DFT results

With MACE-MPA-0 (machine-learned potential), we obtain for CuBr [Fm-3m, no. 225] a V/N of 20 Å^3/atom. In the lab, CuBr (F-43m) shows a volume of 23.09 Å³/atom (diffraction).